Task: estimate the SevenNet-l3i5+D3(BJ) (machine-learned potential) result for Sr2AlNbO6 [P4/mmm] (+1% uniaxial strain along [001]).
Answer: mean atomic volume 12.3 Å³/atom

Q: What does r2SCAN+rVV10 give for SnZrSe4 [P2/m]?
A: The mean atomic volume is 26.2 Å³/atom.

Q: What does vdW-DF2 give for AlPd6Mg [P4/mmm]?
A: The mean atomic volume is 16.6 Å³/atom.

Task: estimate the PBEsol result for BiAu2Pt2Ba2AsP2 [P4mm].
Answer: mean atomic volume 21.6 Å³/atom

Q: What does PBEsol give for Bi2Sc4SeS [I-4m2]?
A: The mean atomic volume is 22.5 Å³/atom.

Q: What does PBEsol give for Ca2Cs2AsSb [P4mm]?
A: The mean atomic volume is 38.8 Å³/atom.

Task: estimate the HSE06 result for Mg4ZnHgAs4 [P3m1] (-1.5% uniaxial strain along [0001]).
Answer: mean atomic volume 20.7 Å³/atom

Q: What does r2SCAN give for GaNiPtRh [F-43m]?
A: The mean atomic volume is 13.3 Å³/atom.

Task: estimate the MS-PBEl result for Zr7HfC4As [R3m].
Answer: mean atomic volume 17.7 Å³/atom

Q: What does r2SCAN give for W3Si2 [P4/mbm]?
A: The mean atomic volume is 14.3 Å³/atom.

Task: estimate the r2SCAN result for Mn5CoZn4 [P4/mmm].
Answer: mean atomic volume 13.8 Å³/atom

Q: What does PBEsol give for MoCrB2 [Amm2]?
A: The mean atomic volume is 9.2 Å³/atom.

Q: What does SevenNet-0 (machine-learned potential) give for Ag8Ti [I4/mmm]?
A: The mean atomic volume is 17.8 Å³/atom.

Q: What does WC give for AlCo2Ge [Fm-3m]?
A: The mean atomic volume is 11.5 Å³/atom.

Task: estimate the MACE-MPA-0 (machine-learned potential) result for GaIn5Te8 [I-4].
Answer: mean atomic volume 33.6 Å³/atom

Task: estimate the r2SCAN result for AlGa2ScN4 [Pm].
Answer: mean atomic volume 11.9 Å³/atom

Experiment gives MgO (Fm-3m) at ambient pressure a volume of 9.34 Å³/atom (300 K, diffraction).
Q: What does AFQMC give for MgO [Pm-3m] (at 12 GPa)?
A: The mean atomic volume is 8.5 Å³/atom.

Q: What does PBEsol give for ZnSc2GdN [P4/mmm] (at 10 GPa)?
A: The mean atomic volume is 16.7 Å³/atom.

In experiments on GaNbO4 (C2), the volume is 12.59 Å³/atom (diffraction).
Q: What does PBEsol give for GaNbO4 [Pnc2]?
A: The mean atomic volume is 10.6 Å³/atom.

Task: estimate the CHGNet 0.3.0 (machine-learned potential) result for Mg2Ge3ZnS6 [P2/m] (at 3 GPa).
Answer: mean atomic volume 17.9 Å³/atom

As measured, PuSb (Fm-3m) has a volume of 30.15 Å³/atom (diffraction).
Q: What does PBEsol give for PuSb [Fm-3m]?
A: The mean atomic volume is 29.2 Å³/atom.

Q: What does AM05 give for GaAlNb6 [Pm-3]?
A: The mean atomic volume is 17.0 Å³/atom.

Task: estimate the GFN1-xTB (tight binding) result for SnCu6 [R-3m] (+1.5% biaxial strain in the (10-10) plane).
Answer: mean atomic volume 14.2 Å³/atom

Task: estimate the PBEsol result for TaGd6O12 [R-3].
Answer: mean atomic volume 13.8 Å³/atom

Experimentally, UAsTe (P4/nmm) has a volume of 25.36 Å³/atom (diffraction).
Q: What does r2SCAN give for UAsTe [P4/nmm]?
A: The mean atomic volume is 26.2 Å³/atom.

Q: What does LDA give for Cu9In2Ge [P4/mmm] (-1% biaxial strain in the (110) plane)?
A: The mean atomic volume is 12.5 Å³/atom.

Task: estimate the rev-vdW-DF2 result for WMo3Se8 [P-6m2].
Answer: mean atomic volume 20.7 Å³/atom

Task: estimate the MACE-MPA-0 (machine-learned potential) result for AlCu3Ta [Cmcm] (remark: doubtful: it relaxed to a cell whose proportions differ from the given one's by over 8%).
Answer: mean atomic volume 13.9 Å³/atom

Q: What does PBEsol give for Mo4W3 [Fmm2] (+0.8% uniaxial strain along [001])?
A: The mean atomic volume is 15.6 Å³/atom.

Q: What does PBEsol give for PdV2 [Cmmm]?
A: The mean atomic volume is 13.5 Å³/atom.

In experiments on MgF2 (P42/mnm), the volume is 10.87 Å³/atom (diffraction).
Task: estimate the TM result for tetragonal MgF2.
Answer: mean atomic volume 10.8 Å³/atom

In the lab, unstrained Cu2BaO2 (I41/amd) shows a volume of 16.48 Å³/atom (diffraction).
Task: estimate the PBEsol result for Cu2BaO2 [I4_1/amd] (+2% uniaxial strain along [100]).
Answer: mean atomic volume 16.2 Å³/atom